InAl5P6 (space group C222, #21), -2.25% equibiaxial strain in (001) by GFN1-xTB (tight binding) -> strain energy per atom 7.066 meV atom⁻¹, mean in-plane normal stress in the tension-positive convention -2.321 GPa
Pb2CdSnTe4 (space group P-1) by r2SCAN (remark: doubtful) -> density of states within about 0.4 eV of the Fermi energy 0.114 states/eV per atom
CrFe3 (space group P-6m2) by MEAM (force field) -> V/N 11.8 Å^3/atom
Na2H2Te (space group C2/c, #15) by PBEsol -> G_H 9.10 GPa, Hill-averaged Young's modulus 23.76 GPa, VRH Poisson's ratio 0.305, longitudinal acoustic velocity (polycrystalline average) 3.297 km/s, S-wave velocity of the polycrystalline material 1.747 km/s
MgLa2SiO6 (space group R-3, #148) by vdW-DF3-opt1 -> calculated band-gap energy 4.09 eV
Ge2Bi2Se5, two-dimensional crystal, biaxially strained in plane by +0.5% by HSE06 -> ionization energy 5.91 eV
NaPrRuH6 (space group P4/nmm, #129) by r2SCAN -> largest single-site spin moment (m_max) 1.896 Bohr magnetons
lead hafnate (PbHfO3) (space group P4mm, #99) by PBEsol -> V/N 14.0 Å^3/atom; vs expt.: PbHfO3 (Pbam): volume 14.10 Å³/atom (100 K, diffraction)
WTaSiGe3 (space group C2, #5), cell parameters taken from WHfSiGe3 by MS0 -> density of states within about 0.2 eV of the Fermi energy 0.457 states/eV per atom
MnPtCu2 (space group I4/mmm, #139), spin-parallel state by r²SCAN-L -> V/N 13.5 Å^3/atom
Ni5AuIn9 (space group P31m, #157) by r2SCAN -> heat of formation -0.20 eV atom⁻¹
In5As2P2Sb (space group P1), P1 order with 56% unlike pairs by r2SCAN -> energy measured from that of the P1 ordering with an unlike-pair fraction of 67% 1.473 meV atom⁻¹
Rb2CaF2I2 (space group I4/mmm, #139) by PET-MAD-S 1.6 (machine-learned potential) -> V/N 29.3 Å^3/atom
NiCu2Sn4 (space group R-3m, #166) by MS0 (remark: doubtful: it includes the strain energy of another functional's geometry) -> heat of formation -0.11 eV atom⁻¹
Ca8Ni3Pt (space group Pm, #6) by r2SCAN -> V/N 29.3 Å^3/atom
FeGaAl (space group I4mm, #107), 6 GPa by HSE06 -> ΔV/V_0 -3.336 %
NbC (space group P-6m2), -1.6% uniaxial strain along [0001] by r2SCAN -> V/N 11.5 Å^3/atom; vs expt.: unstrained NbC (Fm-3m): volume 11.16 Å³/atom (diffraction)
krypton (Kr) (space group Im-3m, #229), 4 GPa by r²SCAN+rVV10 -> V/N 32.1 Å^3/atom
CaAu5Si2 (space group Immm), +1% uniaxial strain along [010], other dimensions held by rMS-RPBEl -> density of states within about 0.2 eV of the Fermi energy 0.311 states/eV per atom
LaMo2SiGeC (space group P4mm, #99) by HISS -> calculated band-gap energy 0.00 eV
Mg4RuCu3 (space group P4/mmm, #123) by r2SCAN -> ρ 5.379 g/cm³, average nearest-neighbor distance 2.686 Å, lattice parameter along the a axis 4.414 Å, cell length c 6.162 Å, mean bond length between the Ru site and its 8 nearest neighbours 2.681 Å
Y2ZrP3 (space group P-3m1) by mBEEF -> density of states within about 0.2 eV of the Fermi energy 0.265 states/eV per atom
Mg2HfGeO6 (space group R3, #146), 54% unlike-species pairs, R3 ordering by MACE-MPA-0 (machine-learned potential) -> heat of formation -2.74 eV atom⁻¹
In3GaN3Sb (space group P3m1) by SCAN+rVV10 -> heat of formation -0.09 eV atom⁻¹
V8Ta (space group I4/mmm), +1.5% biaxial strain in the (001) plane by MACE-MPA-0 (machine-learned potential) -> strain energy per atom 4.731 meV atom⁻¹, mean in-plane normal stress in the tension-positive convention 3.564 GPa
Rh5Co (space group P-3m1), -0.5% biaxial strain in the (0001) plane by BEEF-vdW -> density of states within about 0.2 eV of the Fermi energy 1.281 states/eV per atom, DOS spin polarization near E_F -7.81 %, largest single-site spin moment (m_max) 1.725 Bohr magnetons
Mg3CrO6 (space group R3, #146) by r2SCAN -> V/N 9.9 Å^3/atom
Eu2MnH6 (space group P-3m1) by MACE-MPA-0 (machine-learned potential) -> C44 30.37 GPa, VRH Poisson's ratio 0.174, longitudinal acoustic velocity (polycrystalline average) 3.764 km/s, S-wave velocity of the polycrystalline material 2.364 km/s, Debye characteristic temperature from elastic data 356.5 K
Ru3Ga (space group Fm-3m) by LAK (remark: doubtful: it includes the strain energy of another functional's geometry) -> heat of formation -0.06 eV atom⁻¹
AgCu2BiSe4 (space group I-42m, #121) by PBEsol -> C33 78.47 GPa, C44 16.94 GPa, VRH Poisson's ratio 0.400, longitudinal acoustic velocity (polycrystalline average) 3.530 km/s, S-wave velocity of the polycrystalline material 1.443 km/s, Debye characteristic temperature from elastic data 168.1 K
In6WO12 (space group R-3, #148), applied [1-100]–[0001] shear of +5.4% by r2SCAN -> average nearest-neighbor distance 2.024 Å, shortest W–X distance (X in the first shell) 1.919 Å, maximum distance from W to its first-shell neighbors 1.949 Å
Au4NiGa (space group Cmmm, #65) by r²SCAN+rVV10 -> V/N 15.6 Å^3/atom